InAl₂As₃ in Cmc2₁ was studied in HSE06@PBE, where its calculated bandgap equals 1.7 eV.
In2O3 in Pnma was studied in HSE06@PBE, where its calculated bandgap equals 1.5 eV. As measured, In2O3 (Ia-3) has an optical gap of 3.7 eV (roughly, the onset of strong absorption, above a weak onset, at an unstated temperature).
Within SCAN, PbAl₂TiO₆ in P4/mmm is found to have a calculated bandgap of 0.7 eV.
Within r²SCAN, NaZnCO₃F in P6̄m2 (at 6 GPa) is found to have a calculated bandgap of 3.1 eV.
HfSiC₂ in P6₃mc was studied in GLLB-SC, where its calculated bandgap equals 2.1 eV.
Within GGA-PBEsol, C₂Si in P3m1 is found to have a calculated bandgap of 1.2 eV.
Within GGA-PBEsol, TiPt₇Si₅Ge₃ in Pm (+1.5% strain applied along the [100] axis) is found to have a calculated bandgap of 0.0 eV.
Within GGA-PBE, SrMg in Pm3̄m (same cell size and shape as SrCd) is found to have a calculated bandgap of 0.0 eV.
GeSi3O8 in P3 was studied in PBE0@PBE, where its calculated bandgap equals 7.4 eV.
A nanosheet of TaWSe₄ (strained +0.75% along both in-plane axes) was studied in r²SCAN, where its calculated bandgap equals 0.0 eV.
TiTa₂NbO₈ in Immm (at 6 GPa) was studied in TPSS, where its calculated bandgap equals 0.0 eV.
NiFe₂ in I4/mmm was studied in GGA-PBE, where its calculated bandgap equals 0.0 eV.
Within GGA-PBEsol, MnZnTe₂ in R3̄m (uniaxial [0001] strain of +2.4%, laterally clamped) is found to have a calculated bandgap of 0.0 eV. When unstrained MnZnTe2 (alloy, F-43m) is measured, the optical gap is 2.0 eV (UV-vis-NIR absorption edge).
Within GW (G0W0@PBE), ZnTeO₄ in F4̄3m is found to have a calculated bandgap of 3.9 eV.
A15 Cr₃Si (at 4 GPa) was studied in optB88-vdW, where its calculated bandgap equals 0.0 eV. Experiment gives Cr3Si (A15, Pm-3n) at ambient pressure a band gap of 0 eV (metallic, no gap).
ZrTiNbN₃ in I4mm (-0.5% (001) biaxial strain) was studied in DFT-LDA, where its calculated bandgap equals 0.0 eV.
Within HSE06@PBE, B2 TlBr is found to have a calculated bandgap of 2.3 eV. Measurements on TlBr (Pm-3m) find a band gap of 2.68 eV (CsCl type).
AuBr in I4₁/amd was studied in HSE, where its calculated bandgap equals 2.7 eV.
CsRbLi₄Br₆ in C2/m was studied in GGA-PBE, where its calculated bandgap equals 4.2 eV.
Within GGA-PBEsol, Ge9Si in R3m (-1% biaxial strain in the (0001) plane) is found to have a calculated bandgap of 0.2 eV.
Within GLLB-SC, ordered In₀.₅Ga₀.₅P in Pmn2₁ (-2% strain applied along the [100] axis) is found to have a calculated bandgap of 1.9 eV. Experimentally, unstrained In0.5Ga0.5P (alloy, F-43m) has a band gap of 1.9 eV (298 K, direct, disordered, lattice-matched to GaAs, spectroscopic ellipsometry).
Within HSE, Sn4GeS3Te2 in R3m (+1% biaxial strain in the (0001) plane) (remark: doubtful: the step to a band edge, which was taken from another method's bands, may not hold here) is found to have a calculated bandgap of 0.2 eV.
Pb₂ZrTiO₆ in R3m (-3% strain applied along the [0001] axis) was studied in GGA-PBE, where its calculated bandgap equals 2.6 eV.
Within SCAN, CaCd₂As₂ in P3̄m1 is found to have a calculated bandgap of 0.7 eV.
Within GGA-PBEsol, Fe4SnGe7 in Amm2 (-1% biaxial strain in the (100) plane) is found to have a calculated bandgap of 0.0 eV.
Within TPSS, ordered PdGe₀.₂₅Si₀.₇₅ in P2₁/m is found to have a calculated bandgap of 0.0 eV.
TaNbN2 in P2/m was studied in r²SCAN, where its calculated bandgap equals 0.0 eV.
Within HSEsol, AlBO₃ in R3̄c (same cell size and shape as ScBO₃) is found to have a calculated bandgap of 5.6 eV.
ordered Sc₀.₅In₀.₅N in P3m1 was studied in HSE, where its calculated bandgap equals 2.4 eV.
Sm2YCdZn4 in R-3m (-2% uniaxial strain along [0001]) was studied in DFT-LDA, where its calculated bandgap equals 0.0 eV.
ordered Sc₀.₆In₀.₄N in I4/mmm was studied in GGA-PBE, where its calculated bandgap equals 0.4 eV.
Ba2Fe4S3Se3 in Amm2 (+4.5% shear strain between [010] and [001]) was studied in optB88-vdW (remark: doubtful), where its calculated bandgap equals 0.0 eV.